Computed values

compound	symmetry	system	method	result	experiment
TiBi2(101) surface	I4/mcm	6.7 Å thick film	optB86b-vdW	DOS near EF (about ±0.2 eV) 0.772 states/eV per atom	-
InAl3Ga2Se5S	Cm	-	rev-vdW-DF2	hole effective mass (harmonic mean over directions) 0.323 m_0; energy of mixing ΔE_mix (reference states: InGa5Se5S and InAl5Se5S, both in space group Cm) -18.30 meV per atom	-
Mg2HfZn3	-	thin film exposing the (101) face, slab thickness ca. 12 Å, Miller indices {310} in the underlying cubic lattice, Ca substitution at the outermost Mg positions	GGA-PBEsol	DOS near EF (about ±0.2 eV) 0.553 states/eV per atom	-
epsilon-HFeO2	Pmn2_1	-	r²SCAN	maximum site-projected spin moment 4.193 Bohr magnetons	HFeO2 (Pnma): ordered moment 3.8 μB (powder, for Fe, quoted from Bocquet and Kennedy)